Formula, Space group, observed, Theory, Elastic stiffness coefficient c33 [GPa], Elastic stiffness coefficient c44 [GPa], Elastic stiffness coefficient c66 [GPa]
MAX-phase GaTi2N, -, -, vdW-DF2, 237, 98.8, 92.6
rock-salt LiI, -, C44 13.5 GPa (300 K), r2SCAN0, 35.8, 15.8, 15.8
perovskite ZnKF3, -, C44 38.1 GPa, MS2, 139, 35.7, 35.7
K2Mg(CO3)2, R-3m, -, B3LYP, 53.7, 14.3, 52.2
corundum-type Ti2O3, R-3c, -, SCAN, 320, 111, 96.1
AlCr2C MAX phase, -, -, rev-vdW-DF2, 356, 136, 142
Ba, Im-3m, C44 9.5 GPa (single crystal), vdW-DF-cx, 12.7, 11.3, 11.3
sellaite (MgF2), -, "C33 205.3 GPa (298 K, ultrasonic pulse superposition), C44 55.2 GPa (single crystal, 298 K, ultrasonic pulse), C66 97.8 GPa (single crystal, 298 K, ultrasonic pulse)", BLYP, 185, 50.2, 83.8
hexagonal La2O3, P-3m1, -, r2SCAN+D3, 134, 66.9, 43.6
K2Cd(CN)4, Fd-3m, -, PBEsol, 21.6, 2.9, 2.9
AlB2-type HfB2, P6/mmm, -, revTPSS, 481, 287, 282
IrEuGe3, I4mm, -, PBE+D3, 170, 41.4, 44.5
rock-salt MgS, Fm-3m, -, PBEsol, 153, 54.2, 54.2
NaNO2, Imm2, -, PBE, 56.1, 11.8, 10.0
A15 Nb3Sn, Pm-3n, "C44 39.6 GPa (A15, single crystal)", revPBE, 206, 23.7, 23.7
α-spodumene (AlLiSi2O6), -, -, vdW-DF3-opt2, 266, 96.0, 79.8